Crystal	Space group	System	Method	Remark	Result	experiment
C₉H₅N	P1̄, triclinic	+0.75% (001) biaxial strain	HSE06+D3(BJ)	-	conduction-band effective mass 1.91 m0	-
NbCo4Ti5	P4/mmm	at 6 GPa	PBEsol	-	calculated bandgap 0.00 eV	-
C₆H₁₀Cl₄N₄Pt	P1̄, triclinic	external pressure of 1 GPa	rVV10	-	volume per atom 11.7 Å³/atom	C6H10Cl4N4Pt (P-1) at ambient pressure: volume = 12.15 Å³/atom (293 K, diffraction)
La₆IrO₁₂	R3̄, rhombohedral	+3% (0001) biaxial strain	PBEsol	-	volume per atom 16.2 Å³/atom	-
Sc₂In₃AlN₆	P3m1, trigonal	+2.4% (0001) biaxial strain	r²SCAN	-	strain energy E_s 18.13 meV atom⁻¹; avg. in-plane stress (+ = tension) 10.40 GPa	-
Hf3C2N	P-3m1	-	HSE06	without LO-TO splitting	highest optical phonon frequency at Γ 674 cm-1	-
ErOF (erbium oxyfluoride)	Cmme, orthorhombic	-	WC	-	magnetic moment 0.00 μ_B/atom	-
LaYSi₂O₇	C2/m, monoclinic	C2 site ordering, fraction of unlike pairs = 67%	r²SCAN	-	energy measured from that of the C2 ordering with an unlike-pair fraction of 100% 1.144 meV atom⁻¹	-
HfVNi4Si4	Cmmm	-	MACE-MPA-0 (machine-learned potential)	-	bulk modulus 155 GPa	-
Ru₂Co₃Si₁₀	R3̄m, rhombohedral	external pressure of 5 GPa	r²SCAN	-	(V − V_0)/V_0 -2.417 %	-
Co6Pd2Sn3Sb	Pmm2	-	PBEsol	-	magnetic moment 0.40 μ_B/atom	-
PtP	R3̄m, rhombohedral	-	PBEsol	-	volume per atom 16.2 Å³/atom	-